We ran HSE06 on monoclinic ordered Mg$_{0.5}$Zn$_{0.5}$SiN$_2$ (space group Pc) and found that its computed maximum gap around the Fermi energy is 4.989 eV and its computed energy of the lowest unoccupied state relative to the highest occupied state is 4.989 eV.
When O substituting for N (next to 6 Al) in ScAl3N4 (space group Pm-3m) (25% O) is calculated with vdW-DF-C09, the computed maximum gap around the Fermi energy is 1.209 eV and the computed energy of the lowest unoccupied state relative to the highest occupied state is 0.000 eV.
We ran GGA-PBE on a neutral Zr-on-Si antisite (site 2 of 2) in HfZrSi2O8 (space group I-4m2) (36-atom cell) and found that its computed maximum gap around the Fermi energy is 4.663 eV and its computed energy of the lowest unoccupied state relative to the highest occupied state is 4.663 eV.
We ran HSE06 on a neutral Cd vacancy defect in trigonal ordered Mg$_{0.5}$Cd$_{0.25}$Zn$_{0.25}$O (space group P3m1) (cell size N$_{atoms}$ = 32) and found that its computed maximum gap around the Fermi energy is 1.488 eV, its computed energy of the lowest unoccupied state relative to the highest occupied state is 0.585 eV, its net spin magnetization integrated over the cell is 2 Bohr magnetons and its largest local spin magnetic moment μ$_{spin}$ is 0.548 Bohr magnetons.
When neutral Al on the Ga site in rhombohedral ScInAlGaO$_6$ (space group R3) (cell size N$_{atoms}$ = 40) is calculated with HSE06, the computed maximum gap around the Fermi energy is 4.842 eV and the computed energy of the lowest unoccupied state relative to the highest occupied state is 4.842 eV.
We ran r²SCAN on neutral Ge on the Sn site in tetragonal ordered Sn$_{0.25}$Si$_{0.25}$Ge$_{0.5}$ (space group P$\bar{4}$m2) (cell size N$_{atoms}$ = 32) and found that its computed maximum gap around the Fermi energy is 0.304 eV and its computed energy of the lowest unoccupied state relative to the highest occupied state is 0.304 eV.
When cubic Li$_6$NiCl$_8$ (space group Fm$\bar{3}$m) is calculated with GGA-PBE, the computed maximum gap around the Fermi energy is 3.029 eV.
When Sb substituting for Si (site 2 of 2) in alpha-Si3N4 (space group P31c) (1 in 12) is calculated with r2SCANh, the computed maximum gap around the Fermi energy is 1.829 eV, the computed energy of the lowest unoccupied state relative to the highest occupied state is 1.356 eV, the net spin magnetization integrated over the cell is 1 Bohr magnetons and the largest local spin magnetic moment μ$_{spin}$ is 0.236 Bohr magnetons. Measurements on undoped Si3N4 (P31c) find an optical gap of 5.6 eV (powder, diffuse reflectance edge).
We ran PBE0 on orthorhombic BaPbTi$_2$O$_6$ (space group Imm2) and found that its computed maximum gap around the Fermi energy is 4.486 eV and its computed energy of the lowest unoccupied state relative to the highest occupied state is 4.486 eV.
We ran PBE0@PBE on Sr2CN2Cl2 (space group C2/m) and found that its computed maximum gap around the Fermi energy is 6.290 eV and its computed energy of the lowest unoccupied state relative to the highest occupied state is 6.290 eV.
We ran r²SCAN on a neutral Fe vacancy defect in orthorhombic CsFeS$_2$ (space group Imm2) (cell size N$_{atoms}$ = 32) and found that its computed maximum gap around the Fermi energy is 0.359 eV and its computed energy of the lowest unoccupied state relative to the highest occupied state is 0.126 eV.
When KCrP2S7 (space group C2) is calculated with GGA-PBE, the computed maximum gap around the Fermi energy is 1.194 eV and the computed energy of the lowest unoccupied state relative to the highest occupied state is 1.194 eV.
When rhombohedral ordered Hg$_{0.5}$Cd$_{0.5}$Se$_{0.5}$Te$_{0.5}$ (space group R3m) is calculated with PBE0, the computed maximum gap around the Fermi energy is 0.957 eV and the computed energy of the lowest unoccupied state relative to the highest occupied state is 0.957 eV.
We ran HSE06 on trigonal Ga$_3$Al$_3$PAs$_5$ (space group P3m1) and found that its computed maximum gap around the Fermi energy is 1.452 eV and its computed energy of the lowest unoccupied state relative to the highest occupied state is 1.452 eV.
We ran PBEsol+D3 on tetragonal bismuth oxyselenide (space group I4/mmm) and found that its computed maximum gap around the Fermi energy is 0.428 eV and its computed energy of the lowest unoccupied state relative to the highest occupied state is 0.428 eV.
When monoclinic ordered PbS$_{0.125}$Se$_{0.375}$Te$_{0.5}$ (space group C2/m) is calculated with HSE06@PBE, the computed maximum gap around the Fermi energy is 0.772 eV and the computed energy of the lowest unoccupied state relative to the highest occupied state is 0.772 eV.
When neutral Al on the In site in trigonal ordered CuIn$_{0.5}$Al$_{0.5}$O$_2$ (space group P$\bar{3}$m1) (cell size N$_{atoms}$ = 32) is calculated with revPBE+D3(BJ), the computed maximum gap around the Fermi energy is 0.862 eV and the computed energy of the lowest unoccupied state relative to the highest occupied state is 0.862 eV.
We ran GGA-PBEsol on a Ga atom occupying a Cd lattice site (site 3 of 6) in trigonal ordered CdS$_{0.5}$Se$_{0.5}$ (space group P3m1) (1-in-18 replacement) (remark: doubtful: the moment doesn't fit the electron count, so bands are partly filled on this k-mesh) and found that its computed maximum gap around the Fermi energy is 0.265 eV and its computed energy of the lowest unoccupied state relative to the highest occupied state is 0.000 eV.
We ran HSE06 on a neutral Se vacancy defect (site 2 of 3) in monoclinic ordered SnS$_{1.25}$Se$_{0.75}$ (space group Cm) (cell size N$_{atoms}$ = 24) and found that its computed maximum gap around the Fermi energy is 1.084 eV and its computed energy of the lowest unoccupied state relative to the highest occupied state is 1.084 eV. As measured, undoped SnS1.25Se0.75 (alloy, P-3m1) has an optical gap of 1.71 eV (300 K, piezoreflectance).
We ran r²SCAN on a neutral Y-on-Ta antisite in M'-YTaO4 (space group P2/c) (24-atom cell) and found that its computed maximum gap around the Fermi energy is 3.635 eV and its computed energy of the lowest unoccupied state relative to the highest occupied state is 0.759 eV. Experiment gives YTaO4 (P2/c) an optical gap of 5.1 eV (at an unstated temperature, from absorption and luminescence, on a powder).
When a neutral P vacancy defect in wurtzite aluminum phosphide (cell size N$_{atoms}$ = 36) is calculated with GGA-PBEsol (remark: doubtful), the computed maximum gap around the Fermi energy is 1.138 eV. In experiments on undoped AlP (zincblende, F-43m), the band gap is 2.45 eV (298 K, indirect).
When orthorhombic LiC (space group Immm) is calculated with GGA-PBEsol, the computed maximum gap around the Fermi energy is 3.181 eV and the computed energy of the lowest unoccupied state relative to the highest occupied state is 3.181 eV.
When orthorhombic Bi$_2$CoAlO$_6$ (space group Pmm2) is calculated with PBE0 (remark: not the ground state), the computed maximum gap around the Fermi energy is 2.957 eV, the computed energy of the lowest unoccupied state relative to the highest occupied state is 2.957 eV and the largest local spin magnetic moment μ$_{spin}$ is 3.057 Bohr magnetons.
When a F atom occupying an O lattice site in a sheet of CaH$_2$O$_2$ (12.5% F substitution) is calculated with WC, the computed maximum gap around the Fermi energy is 3.897 eV and the computed energy of the lowest unoccupied state relative to the highest occupied state is 3.897 eV.
We ran HSE06@PBE on a neutral F vacancy defect in fluorite calcium fluoride (cell size N$_{atoms}$ = 24) and found that its computed maximum gap around the Fermi energy is 6.888 eV, its computed energy of the lowest unoccupied state relative to the highest occupied state is 1.413 eV, its net spin magnetization integrated over the cell is 1 Bohr magnetons and its largest local spin magnetic moment μ$_{spin}$ is 0.029 Bohr magnetons. Experiment gives undoped CaF2 (fluorite, Fm-3m) a band gap of 12.0 eV.
When LiAlO2 (space group P3m1) is calculated with GGA-PBEsol, the computed maximum gap around the Fermi energy is 2.029 eV and the computed energy of the lowest unoccupied state relative to the highest occupied state is 2.029 eV.
When a Sr atom occupying a Cs lattice site in rhombohedral ordered Cs$_{0.5}$K$_{0.5}$H (space group R$\bar{3}$m) (1-in-7 replacement) is calculated with GGA-PBEsol, the computed maximum gap around the Fermi energy is 2.224 eV and the computed energy of the lowest unoccupied state relative to the highest occupied state is 0.000 eV.
When neutral Sn on the Mg site (site 2 of 2) in rhombohedral ordered MgSn$_{0.5}$Ge$_{0.5}$O$_3$ (space group R3) (cell size N$_{atoms}$ = 40) is calculated with HSE06@PBE, the computed maximum gap around the Fermi energy is 3.228 eV and the computed energy of the lowest unoccupied state relative to the highest occupied state is 2.020 eV.
We ran PBE+D3(BJ) on a neutral Se vacancy defect (site 1 of 3) in trigonal ordered AlSe$_{0.75}$S$_{0.25}$ (space group P3m1) (cell size N$_{atoms}$ = 32) and found that its computed maximum gap around the Fermi energy is 0.740 eV and its computed energy of the lowest unoccupied state relative to the highest occupied state is 0.740 eV.
We ran GGA-PBE on neutral Al on the In site in tetragonal CdAlInTe$_4$ (space group I$\bar{4}$) (cell size N$_{atoms}$ = 35) and found that its computed maximum gap around the Fermi energy is 1.317 eV and its computed energy of the lowest unoccupied state relative to the highest occupied state is 1.317 eV.
We ran revPBE+D3(BJ) on neutral Si on the C site (site 3 of 5) in 15R-silicon carbide (cell size N$_{atoms}$ = 40) and found that its computed maximum gap around the Fermi energy is 0.485 eV and its computed energy of the lowest unoccupied state relative to the highest occupied state is 0.485 eV. As measured, undoped SiC (15R, R3m) has a band gap of 3.0 eV (indirect).
When a neutral Ca vacancy defect in trigonal Sr$_2$CaO$_3$ (space group P$\bar{3}$m1) (biaxially strained by -2.4% in the (0001) plane ({111} in cubic notation), cell of 24 atoms) is calculated with GGA-PBE, the computed maximum gap around the Fermi energy is 3.453 eV and the computed energy of the lowest unoccupied state relative to the highest occupied state is 0.000 eV.